First-principles data

Compound  Symmetry  Case  Functional  Result  experiment
ZrGa2  I41/amd  -  BEEF-vdW  atomic volume 18.2 Å^3/atom  ZrGa2 (Cmmm): volume = 17.69 Å³/atom (diffraction)
La2MnTiO6  P21/c  neutral Ti vacancy, Ti-rich  r²SCAN+U  formation enthalpy 7.62 eV  -
Sc₃Sb₂S  P-3m1, #164  -  r²SCAN+rVV10  atomic volume 22.4 Å^3/atom  -
Li₂GeO₃  Cmc2₁, #36  -  r²SCAN+rVV10  formation energy -2.16 eV/atom  -